crystal	symmetry	case	expt.	functional	remark	volume per atom [A^3/atom]
W<sub>2</sub>S<sub>3</sub>	P2<sub>1</sub>/m	biaxially strained by +0.5% in the (001) plane	-	DFT-r2SCAN	-	16.8
C<sub>6</sub>H<sub>8</sub>O<sub>4</sub>	P1	at 1 GPa	C6H8O4 (P1) at ambient pressure: volume 9.21 Å³/atom (293 K, diffraction)	r2SCAN+D3(BJ)	-	8.2
Ca4AgGeN2	Amm2	-	-	DFT-r2SCAN	-	20.3
SrRuO3	P63/mmc	-	SrRuO3 (Pnma): volume 12.08 Å³/atom (diffraction)	DFT-PBEsol	-	12.2
orthorhombic Ta<sub>3</sub>N<sub>5</sub>	-	-1.5% uniaxial deformation along [100]	unstrained Ta3N5 (Cmcm): volume 12.73 Å³/atom (diffraction)	PET-OMAD-S (machine-learned potential)	-	12.6
VPd<sub>5</sub>	Cmmm	biaxially strained by -0.8% in the (100) plane	-	DFT-PBEsol	-	14.1
Ga3InN2As2	Pm	-	-	DFT-PBEsol	-	17.0
C<sub>4</sub>H<sub>15</sub>B<sub>11</sub>Br<sub>6</sub>Pb	P-1	-	-	PET-MAD-S 1.6+D3(BJ) (machine-learned potential)	-	13.8
Zr<sub>5</sub>NbC<sub>5</sub>	C2/m	+1.5% uniaxial deformation along [001]	-	DFT-PBEsol	-	13.6
ZrW<sub>2</sub>TiC<sub>4</sub>	C2/m	biaxially strained by +0.8% in the (001) plane	-	PET-OMAD-S (machine-learned potential)	-	10.8
ordered Sc<sub>0.5</sub>Ga<sub>0.5</sub>N	R-3m	-	-	SevenNet-0 (machine-learned potential)	-	10.6
Co<sub>3</sub>Al<sub>2</sub>Si	P4/mmm	spin-polarized, FM	-	DFT-PBEsol	-	11.0
V<sub>4</sub>FeTe<sub>4</sub>	I4/m	-	-	DFT-r2SCAN	-	20.7
Sn2SSeTe2	C2	C2 order with 100% unlike pairs	-	DFT-PBEsol	-	31.0
HfTi<sub>3</sub>V<sub>8</sub>N<sub>4</sub>	I4mm	-	-	GFN1-xTB (tight binding)	-	11.0
Mo<sub>3</sub>Fe	Pm-3n	-	-	r2SCAN+rVV10	-	14.6
ScPtAuCu	Pmmm	+0.75% biaxial strain in the (001) plane	-	DFT-PBEsol	-	15.6
AsFCl2	Cm	-	-	HSE06+D3(BJ)	doubtful: it relaxed to a cell whose proportions differ from the given one's by over 8%	25.9
CdSe	P4<sub>2</sub>/mnm	biaxially strained by +4.5% in the (100) plane	unstrained CdSe (P63mc): volume 28.05 Å³/atom (diffraction)	Stillinger-Weber (force field)	-	31.4
Cd<sub>5</sub>OTe<sub>4</sub>	I-4m2	at 1 GPa	-	DFT-r2SCAN	-	29.6
NiZn<sub>2</sub>Al	P6<sub>3</sub>/mmc	-	-	PET-OMat-S (machine-learned potential)	-	14.0
CaRhO<sub>6</sub>Br	P312	-	-	CHGNet 0.3.0 (machine-learned potential)	-	13.2
Rb<sub>2</sub>SbSeCl<sub>5</sub>	I4mm	-	-	vdW-DF3-opt1	-	28.4
Zn<sub>2</sub>SnPbAs<sub>2</sub>Sb<sub>2</sub>	Fmm2	-	-	PET-OMAD-S (machine-learned potential)	-	28.6